First-principles data

Task: estimate the SOGGA result for tetragonal Ni₉In₂Sb (space group P4/mmm, #123).
Answer: density of states within about 0.4 eV of the Fermi level 1.073 states/eV per atom, spin polarisation near the Fermi level -10.55 % and largest spin moment on one atom 0.150 μB

Q: What does PET-OMAD-S (machine-learned potential) give for hexagonal SrPt₃Si₂ (space group P6/mmm, #191)?
A: The elastic constant C44 is 48.44 GPa and the Poisson's ratio (Hill average) is 0.331.

Task: estimate the MS1 result for Vac_Bi⁰ (10-fold site) in orthorhombic YRh₂Bi₂ (space group Pmmn, #59) (30-atom cell, from the pure elements) (remark: doubtful: it includes the strain energy of another functional's geometry).
Answer: defect formation energy 1.43 eV

Q: What does MS0 give for hexagonal Sc₃Ti₃FeBiSb (space group P-6, #174)?
A: The density of states within about 0.4 eV of the Fermi level is 0.793 states/eV per atom, the spin polarisation near the Fermi level is 8.39 % and the largest spin moment on one atom is 1.956 μB.

Q: What does hybrid DFT (HSE06) give for Vac_In⁰ in monoclinic Hg₂InAlCl₄ (space group Cm, #8) (32-atom cell)?
A: The computed widest gap near the Fermi level is 1.523 eV and the computed gap between filled and empty levels is 0.000 eV.

Q: What does r2SCAN+rVV10 give for P_N (next to 1 Al, 2 Ga and 1 In) in orthorhombic InGa₅Al₂N₈ (space group C222, #21) (1 in 16)?
A: The substitution energy is 2.60 eV.

Task: estimate the DFT (r2SCAN) result for monoclinic barium thiosilicate (space group P2₁/m, #11).
Answer: energy of formation -1.91 eV/atom

Task: estimate the DFT (r2SCAN) result for tetragonal PtZn₃ (space group I4/mmm, #139).
Answer: lattice constant a 3.838 Å, lattice constant c 15.17 Å, density 11.63 g/cm³, mean distance to the nearest neighbour 2.680 Å and shortest distance between two atoms 2.676 Å

Q: What does r2SCAN-L give for tetragonal Sc₃Ru₂Cu (space group P4/mmm, #123) (remark: doubtful: it includes the strain energy of another functional's geometry)?
A: The energy of formation is -0.52 eV/atom.

Q: What does DFT-PBEsol give for Hg2ZnS3 (space group Cmc21) (remark: doubtful: the gap is so narrow that the bands may be inverted)?
A: The mean electron mass is 0.04 m_e.

Q: What does hybrid DFT (HSE06) give for Vac_Ti⁰ (site 4 of 5) in tetragonal Ti₅Al₁₁ (space group P4mm, #99) (32-atom cell, Ti-rich) (remark: doubtful: it includes the strain energy of another functional's geometry)?
A: The defect formation energy is 2.03 eV.

Task: estimate the r2SCAN+D3(BJ) result for the (001) surface of TiVGe (space group P4/nmm) (21.0 Å film).
Answer: density of states within about 0.2 eV of the Fermi level 0.630 states/eV per atom, spin polarisation near the Fermi level 22.06 % and largest spin moment on one atom 0.884 μB

Task: estimate the DFT-PBEsol result for Hf5ScRu4Ni2 (space group I4/mmm).
Answer: bulk modulus 184 GPa

Task: estimate the hybrid DFT (HSE06) result for monoclinic Sn₂GeSi₁₁ (space group Cm, #8).
Answer: computed widest gap near the Fermi level 0.531 eV and computed gap between filled and empty levels 0.531 eV

Task: estimate the DFT (r2SCAN) result for As substituting for O (site 3 of 4) in Bi2Al4O9 (space group Pbam) (1 in 18).
Answer: lattice constant a 8.181 Å, lattice constant b 8.088 Å, lattice constant c 5.805 Å, mean distance from the doped site to its 3 nearest neighbours 2.480 Å and change in volume per atom 7.093 %

Q: What does Hartree-Fock give for Re substituting for Sn in rock-salt SnTe (space group Fm-3m) (1 in 16) (remark: doubtful)?
A: The net spin moment of the cell is 1 μB.

Task: estimate the SCAN result for Lu_Pt in cubic PtAg₃ (space group Pm-3m, #221) (1 in 8).
Answer: density of states within about 0.4 eV of the Fermi level 0.314 states/eV per atom

Q: What does WC give for Crᵢ⁰ in tetragonal Ba₂ZrCrO₆ (space group I4/mmm, #139) (30-atom cell)?
A: The density of states within about 0.4 eV of the Fermi level is 0.250 states/eV per atom, the spin polarisation near the Fermi level is 98.10 %, the net spin moment of the cell is 12 μB and the largest spin moment on one atom is 3.358 μB.

Task: estimate the hybrid DFT (HSE06) result for the (100) surface of CrPd2Au6 (space group C2/m) (11.5 Å film) (remark: not the ground state).
Answer: work function 4.83 eV

Q: What does optB86b-vdW give for monoclinic RuSeTe(010) (space group P2₁/c, #14) (12.3 Å film)?
A: The computed band gap is 0.27 eV.

Task: estimate the vdW-DF3-opt1 result for Hg_Al in trigonal BaLaAl₂Ge₂ (space group P-3m1, #164) (1 in 8).
Answer: density of states within about 0.4 eV of the Fermi level 0.465 states/eV per atom

Q: What does r2SCAN-L give for Ir5Ge7 (space group I4mm)?
A: The density of states within about 0.4 eV of the Fermi level is 0.389 states/eV per atom.

Task: estimate the DFT-PBEsol result for hexagonal Sc₆AgTe₂ (space group P-62m, #189).
Answer: volume 21.8 Å³/atom
Experimentally, Sc6AgTe2 (Pnma) has a volume of 23.34 Å³/atom (diffraction).

Q: What does hybrid DFT (HSE06) give for orthorhombic CuAlSTe (space group Ama2, #40)?
A: The energy of formation is -0.63 eV/atom.